* In$_3$Sc$_2$Y$_3$N$_8$ in #8, +2% biaxial strain in the (010) plane: r2SCAN E$_{strain}$ 11.79 meV per atom, mean biaxial stress (tension positive) 7.306 GPa
* CrW$_2$O$_9$ in #123: PET-OMat-S (machine-learned potential) modulus of rigidity (Hill average) 106.7 GPa, aggregate Young's modulus Y (VRH) 260.0 GPa, single-crystal elastic constant C11 490.8 GPa, single-crystal elastic constant C12 19.79 GPa, single-crystal elastic constant C13 -6.83 GPa, single-crystal elastic constant C33 400.6 GPa
* PtSSe, sheet, +2% biaxial strain in its plane: PW91 (remark: doubtful) electron affinity 4.95 eV
* Sc2InN3 in P-3m1: LDA hole effective mass (harmonic mean over directions) 0.402 m_0
* AlAgPt2Mo12 in No. 10, under biaxial strain of -2% in the (010) plane: MACE-MPA-0 (machine-learned potential) volume 15.4 Å^3/atom
* Ba2ZnSeO6 in Fm-3m: PBE formation energy from the elements -1.70 eV per atom
* 2H-tin disulfide in #164: r2SCAN+rVV10 lowest Γ-point phonon frequency excluding acoustic modes (imaginary reported as negative) 210.7 cm-1
* Ti$_6$CN$_5$ in #12, +0.75% biaxial strain in the (100) plane: PET-OMat-S (machine-learned potential) volume 9.8 Å^3/atom
* Na3As-type sodium antimonide, +3% uniaxial strain along [1-100], other dimensions held: PET-OMat-S (machine-learned potential) lowest Γ-point phonon frequency excluding acoustic modes (imaginary reported as negative) 38.43 cm-1
* Co$_6$TiGe$_3$Si$_3$ in #183: rSCAN DOS near E$_F$ (about ±0.4 eV) 0.553 states/eV per atom, spin polarization near E$_F$ -2.01 %, maximum local spin moment 0.434 μB
* t-tellurium, -2% uniaxial strain along [11-20]: PBE+D3(BJ) (remark: without LO-TO splitting) top zone-centre optical mode 127 cm-1 [measured: unstrained Te (P3221): highest zone-centre phonon 142 cm⁻¹ (Raman)]
* SnSi$_2$C$_3$ in #119: PBEsol (remark: without LO-TO splitting) top zone-centre optical mode 793 cm-1
* half-Heusler FeNiSb: r2SCAN (remark: not the ground state) formation energy from the elements -0.03 eV per atom
* high cristobalite (silica), -1% biaxial strain in the (110) plane: PBE E$_{strain}$ 2.908 meV per atom, mean biaxial stress (tension positive) -2.520 GPa
* RbCuVN2 in P-4m2, on the lattice of KCuVN2: PBEsol average nearest-neighbor distance 2.125 Å, avg. NN distance at the Rb site (6 neighbors) 2.872 Å
* SrMnSi3O9 in P-6c2: r2SCAN maximum local spin moment 2.850 μB